First-principles data

crystal  space group  case  method  remark  result  lab value
ordered HgS0.5Se0.5  P3m1  -  SevenNet-0 (machine-learned potential)  -  C44 8.94 GPa  -
K2CuPCl6  Fm-3m  -  DFT (PBEsol)  -  minimum optical phonon frequency ω_min at the Γ point (imaginary modes negative) -29.25 cm⁻¹  -
Li2BiNbO6  P4/m  -  LDA (VWN)  -  electronic DOS in a window of about ±0.2 eV centered on the Fermi energy 0.030 states/eV per atom  -
Si3GeSn2  I-4m2  -  DFT (PBE)  without LO-TO splitting  top zone-centre optical mode 357 cm⁻¹  -
Hf4Ta3  Imm2  -  DFT-LDA  -  distance from hafnium to the furthest atom in its first coordination sphere 3.127 Å  -
NaScZn4P4  P2/m  -  PW91  doubtful: it includes the strain energy of another functional's geometry  formation energy -0.54 eV/atom  -
Ga5Al3Se6S2  P3m1  -  DFT-LDA  doubtful: it includes the strain energy of another functional's geometry  formation energy -0.63 eV/atom  -
ordered In0.75Ga0.25P  Pmmm  -  DFT (PBEsol)  -  electronic DOS in a window of about ±0.2 eV centered on the Fermi energy 0.361 states/eV per atom  -
CoNi3Si8  Pmmm  +3.6% strain along the [001] axis, no transverse cell relaxation  DFT (PBEsol)  -  E_strain 13.02 meV/atom; uniaxial tensile stress (negative in compression) 8.736 GPa  -
CdZnSeTe  P3m1  +0.75% biaxial strain parallel to (11-20)  DFT (PBE)  -  electron band mass 0.07 m_0  -
GaB2N2P  P3m1  -  DFT (PBEsol)  -  a 3.005 Å; cell parameter along the c axis 7.423 Å; mass density 4.300 g/cm^3; average nearest-neighbor distance 1.749 Å; minimum first-shell coordination distance d_min of N 1.560 Å; distance from nitrogen to the furthest atom in its first coordination sphere 1.955 Å  -
Bi2Sb2SeTe5  R3m  -2.25% biaxial strain in the (0001) plane  PBE+D3(BJ)  -  mean atomic volume 30.9 Å³ per atom  -
NdOCl  Cmme  +2% uniaxial strain along [100]  DFT (PBE)  -  magnetic moment per atom 0.00 μB per atom  -
beta-bismuth monoiodide  C2/m  -  r2SCAN+rVV10  -  calculated direct band gap 0.831 eV  band gap = 0.14 eV (ARPES on cleaved)
MnFe2Ni9  P4/mmm  -  MEAM (force field)  without LO-TO splitting  top zone-centre optical mode 308 cm⁻¹  -
monoclinic WO3  P21/c  -  PET-MAD-S 1.6 (machine-learned potential)  -  mean atomic volume 13.5 Å³ per atom  volume = 13.24 Å³/atom (diffraction)